Computed values

| formula | space group | case | theory | remark | result | measured |
|---|---|---|---|---|---|---|
| Nb₃VTe₈ | R3̄m | 2D sheet, 3-layer | LDA | not the ground state | density of states within about 0.2 eV of the Fermi energy 0.747 states/eV per atom; spin polarisation near the Fermi level -1.12 %; maximum spin magnetic moment on a single atom 1.166 Bohr magnetons | - |
| SrPdAs | Cmcm | - | SevenNet-0 (machine-learned potential) | - | shear modulus (VRH average) 20.98 GPa; modulus of elasticity (Hill average) 56.48 GPa; C11 108.9 GPa; C12 67.73 GPa; C13 37.00 GPa; C33 74.01 GPa | - |
| Sc2Co2Zn | Immm | (100) surface, 9.8 Å film | HSE06 | doubtful: it includes the strain energy of another functional's geometry | surface formation energy 1.79 J m-2 | - |
| Bi₃SbSe₃ | P2₁/m | magnesium on the bismuth site (next to 1 Sb and 5 Se), sublattice concentration 1/12 | HSE06 | doubtful: the cells may differ in a second way, such as a distortion that only some of them made, so their differences needn't come from the stated change | computed width of the largest electronic gap close to EF 0.808 eV; computed electronic gap between occupied and empty levels 0.000 eV | - |
| Ga3Al2P2Sb3 | R3m | (11-20) surface, 4.1 Å film | r2SCAN | - | VBM depth below vacuum 5.48 eV | - |
| RuRh₂Ga₃ | P3̄m1 | neutral rhodium monovacancy (site 3 of 3), periodic cell with 36 atoms | r2SCAN+D3(BJ) | - | density of states within about 0.4 eV of the Fermi energy 0.295 states/eV per atom | - |
| LaYRuCu | F4̄3m | - | PBEsol | - | computed electronic band gap 0.00 eV | - |
| CdZn3Se4 | Cm | Cu substituting for Cd, 1 in 4 | HSE06 | doubtful | computed width of the largest electronic gap close to EF 1.853 eV; cell spin magnetic moment 0.000 Bohr magnetons; maximum spin magnetic moment on a single atom 0.000 Bohr magnetons | CdZn3Se4 (alloy, F-43m): band gap = 2.46 eV (film, 15 K, photoluminescence) |
| KMnO₄ | - | slab cut parallel to the (001) plane, ca. 11 Å thick, outermost oxygen exchanged for sulfur | PBEsol+U | - | electron affinity χ 5.27 eV | - |
| ScPd₂Ga | Fm3̄m | - | HSE06 | - | density of states within about 0.4 eV of the Fermi energy 0.394 states/eV per atom | - |
| Sr2LaAg6 | P6/mmm | (10-10) surface, 14.2 Å film | HSE06 | - | computed electronic band gap 0.00 eV | - |
| TaNi₂P₂ (112̄0) surface | P3̄m1 | 14.6 Å slab | PBEsol | - | surface formation energy 1.71 J m-2 | - |
| Co₂PdNi₆ | C2/m | - | PBEsol | - | total magnetic moment per atom 0.85 μ_B/atom | - |
| MgCdHg4Zn2Te8 | Cm | - | PET-MAD-S 1.6 (machine-learned potential) | - | average volume per atom 33.5 Å³ per atom | - |
| Ti₈AgPdZn₂ | I4/mmm | - | HSE06 | - | density of states within about 0.4 eV of the Fermi energy 0.429 states/eV per atom; Ti₄AgZn–Ti₄PdZn mixing energy (P4/mmm endmembers as reference) 4.627 meV per atom | - |
| PbO₂ (100) surface | Pnnm | 12.5 Å slab | HSE06 | - | computed Eg (direct) 1.163 eV | - |
| Mg2VO4 | Fd-3m | Cr substituting for Mg, 1 in 16 | r2SCAN+rVV10 | doubtful: the run may have ended in a false, metastable or unconverged electronic or spin state | density of states within about 0.4 eV of the Fermi energy 0.291 states/eV per atom | - |
| HfZr₂NbN₄ (112̄0) surface | R3m | 4.8 Å slab | r2SCAN+SOC | - | WF 3.33 eV | - |
| Zr5Ag | P4/mmm | (101) surface, 6.1 Å film | v2-sregTM | - | density of states within about 0.2 eV of the Fermi energy 1.494 states/eV per atom | - |
| Ti5Se4 | I4/m | (110) surface, 20.3 Å film | HSE03 | - | WF 3.58 eV | - |
| Zr₃In | I4/mmm | neutral zirconium monovacancy (site 1 of 2), periodic cell with 36 atoms | HSE06 | - | density of states within about 0.4 eV of the Fermi energy 0.761 states/eV per atom | - |
| Li2TlMnBr6 | P-1 | (100) surface, 20.8 Å film | HSE06 | doubtful: the cells may differ in a second way, such as a distortion that only some of them made, so their differences needn't come from the stated change | electron affinity χ 6.10 eV | - |
| SrAuO2 | C2/m | neutral O vacancy (4-fold site), 24-atom cell | r2SCAN+rVV10 | - | computed width of the largest electronic gap close to EF 1.479 eV; computed electronic gap between occupied and empty levels 1.479 eV | - |
| Ti₄SnTe₈ | I4̄m2 | neutral tellurium antisite on the titanium site, periodic cell with 26 atoms | LDA | - | density of states within about 0.4 eV of the Fermi energy 0.676 states/eV per atom; spin polarisation near the Fermi level 15.73 %; cell spin magnetic moment 2.007 Bohr magnetons; maximum spin magnetic moment on a single atom 0.904 Bohr magnetons | - |
| Sn₃GeC₄ | Cm | - | PET-OMat-S (machine-learned potential) | - | heat of formation 0.71 eV per atom | - |
| W₃GaAl₃Ge₂ | C2 | neutral interstitial carbon atom, periodic cell with 27 atoms | HSE06 | - | density of states within about 0.4 eV of the Fermi energy 0.298 states/eV per atom | - |
| RbKNaSb (110) surface | F4̄3m | 8.6 Å slab | PBEsol | - | VBM depth below vacuum 2.26 eV | - |
| WC-type ZrSe (112̄0) surface | - | 10.6 Å slab | r2SCAN | - | average nearest-neighbour interatomic distance 2.713 Å; geometric slab thickness excluding atomic radii 9.414 Å; closest atom–atom distance 2.674 Å | - |
| In₃PAsSb | P4̄m2 | neutral indium monovacancy (next to 2 As and 2 P), periodic cell with 24 atoms | r2SCAN | - | computed width of the largest electronic gap close to EF 0.206 eV; computed electronic gap between occupied and empty levels 0.000 eV | - |
| ScMoB₂ (010) surface | Amm2 | 6.5 Å slab | r2SCAN | - | WF 3.67 eV | - |
| GeSiC₂ | Ama2 | - | r2SCAN | - | average volume per atom 14.2 Å³ per atom | - |
| PtPd₂Ni₄ (112̄0) surface | R3m | 6.6 Å slab | PBEsol | - | WF 4.76 eV | - |